1. CdCr2SiO6 (P-3m1): MACE-MPA-0 (machine-learned potential) (remark: doubtful: it relaxed to a cell whose proportions differ from the given one's by over 8%) volume per atom 14.2 Å3/atom
2. Ga$_2$FeTe$_4$ (#111), at 1.5 GPa: MACE-MPA-0 (machine-learned potential) volume per atom 30.0 Å3/atom
3. SnSi$_3$O$_8$ (#5), -1.5% isotropic strain within the (001) plane: rigid-ion Morse (force field) volume per atom 14.3 Å3/atom
4. Al$_7$CoTi$_4$ (#47): DFT (r2SCAN) (remark: not the ground state; doubtful) volume per atom 15.3 Å3/atom
5. PbSnO3 (P4mm): DFT-PBE volume per atom 14.6 Å3/atom [experiment: PbSnO3 (Fd-3m): volume 15.39 Å³/atom (diffraction)]
6. AlGa$_3$P$_4$ (#160): GFN1-xTB (tight binding) volume per atom 22.2 Å3/atom
7. WMoO4 (P-6m2), -1% biaxial strain in the (0001) plane: PBE+D3(BJ) volume per atom 11.3 Å3/atom
8. W2PtSi5 (P4/mmm): DFT-PBEsol volume per atom 14.0 Å3/atom
9. PbSiC$_2$ (#115): DFT (LDA) volume per atom 13.6 Å3/atom
10. wurtzite CdS (#186), at 4 GPa: DFT (r2SCAN) volume per atom 23.9 Å3/atom [experiment: CdS (P63mc) at ambient pressure: volume 25.12 Å³/atom (diffraction)]
11. Cu$_3$Ni$_3$Co$_2$ (#99): DFT-PBEsol volume per atom 10.7 Å3/atom
12. PtIrTi$_2$Si$_4$ (#6): PET-MAD-S 1.6 (machine-learned potential) volume per atom 14.5 Å3/atom
13. Ba (#139): PET-OMAD-S (machine-learned potential) volume per atom 58.6 Å3/atom [experiment: Ba (Im-3m): volume 63.44 Å³/atom (300 K, diffraction)]
14. NiPtAgAl (F-43m): revPBE volume per atom 14.9 Å3/atom
15. PbCsBr$_3$ (#140): CHGNet 0.3.0 (machine-learned potential) volume per atom 42.2 Å3/atom [experiment: PbCsBr3 (Pnma): volume 39.66 Å³/atom (293 K, diffraction)]
16. ZnHgSe$_2$ (#156): Stillinger-Weber (force field) volume per atom 25.3 Å3/atom